DFT results

In2Ga3AlN6 (Cm), +1.5% biaxial strain in the (001) plane by HSE06@PBE => theoretical energy gap 2.10 eV
BiSbSe2Te, sheet by MACE-MPA-0+D3(BJ) (machine-learned potential) => average in-plane Young's modulus Y2D 44.20 N/m
ordered Ge0.5Si0.5O2 (Cm), (100) in-plane biaxial strain of -3%, no out-of-plane cell relaxation by HSE06@PBE => theoretical energy gap 6.10 eV
Rb (Im-3m), +3% uniaxial strain along [001], other dimensions held by r2SCAN+D3(BJ) => theoretical energy gap 0.00 eV [lab value: unstrained Rb (Im-3m): band gap = 0 eV (a metal, no gap)]
In2GaAlO6 (P-6m2), +4.5% shear strain between [0001] and [11-20] by PW91 => electron band mass 0.21 m₀
WMoS4 (P-6m2) by r2SCAN+rVV10 => theoretical min. direct gap 1.607 eV [lab value: WMoS4 (alloy, P63/mmc): smallest direct gap = 1.85 eV (photoluminescence)]
SnSe, 2D slab by PBEsol => theoretical energy gap 0.72 eV
NbVN2 (P3m1) by PBE => unit-cell edge length a 2.864 angstrom, length of lattice vector c 11.09 angstrom, density 7.247 g cm⁻³, average nearest-neighbor distance ⟨dNN⟩ 2.137 angstrom, smallest first-neighbour distance of niobium 2.191 angstrom, longest Nb–neighbour distance in the first coordination sphere 2.241 angstrom
Ta2As3 (C2/m) by SevenNet-l3i5 (machine-learned potential) => volume 19.1 Å3/atom
ZnGa2S4 (I-4), lattice parameters set to ZnGa2Se4 values by PBEsol => lowest Γ-point phonon frequency excluding acoustic modes (imaginary reported as negative) 98.20 cm^-1, mean electronic dielectric constant ε∞ 5.948, long-wavelength index of refraction (isotropic average) 2.439
BaSnS2 (P21/c) by MACE-MPA-0 (machine-learned potential) => volume 30.6 Å3/atom [lab value: volume = 28.57 Å³/atom (diffraction)]
RuIrSi4 (R-3m) by MACE-MPA-0 (machine-learned potential) (remark: doubtful: it relaxed to a cell whose proportions differ from the given one's by over 8%) => elastic stiffness constant C11 214.6 GPa, elastic stiffness constant C12 167.5 GPa, elastic stiffness constant C13 154.4 GPa, elastic stiffness constant C33 214.4 GPa, elastic stiffness constant C44 7.06 GPa
CaF2 (P4_2/mnm) by PBE => theoretical energy gap 6.76 eV [lab value: CaF2 (Fm-3m): band gap = 12.5 eV]
CdSnO3 (C2/m) by LDA => electron band mass 0.13 m₀
SrPbHf2O6 (P4/mmm), lattice parameters set to SrPbTi2O6 values by SCAN => theoretical energy gap 4.05 eV
ordered Mg0.5Zn0.5GeO3 (R3), +0.8% axial strain in the [0001] direction by PBEsol => volume 9.9 Å3/atom
cubic CsPbCl3 (Pm-3m), (111) in-plane biaxial strain of +1.6%, no out-of-plane cell relaxation by PBEsol => strain energy 2.544 meV/atom, avg. in-plane stress (+ = tension) 0.794 GPa
TaAs (I4_1md) by PBE => elastic stiffness constant C44 86.63 GPa
Zr3Ti2Ge3 (P6_3/mcm) by revTPSS => DOS near EF (about ±0.4 eV) 0.577 states/eV per atom
AlCu (R-3m), +0.5% biaxial strain in the (10-10) plane by EAM (force field) => strain energy 0.547 meV/atom, avg. in-plane stress (+ = tension) 1.302 GPa
WO3 (P-42_1m), +1% axial strain in the [110] direction by HSE06@PBE => theoretical min. direct gap 3.002 eV [lab value: unstrained WO3 (P21/c): smallest direct gap = 3.5 eV (direct optical gap, photoelectrochemical)]
TiS2, 2D slab by LDA (remark: without LO-TO splitting) => ω_max(Γ) 386 cm^-1
Nb2O5 (Pbam) by PBE+D2 (remark: doubtful: it includes the strain energy of another functional's geometry) => energy relative to the Pmm2 phase 52.32 meV/atom
MoTiTe4 (P4/mmm), +1.5% biaxial strain in the (001) plane, other dimensions held by HSE06 => theoretical energy gap 0.00 eV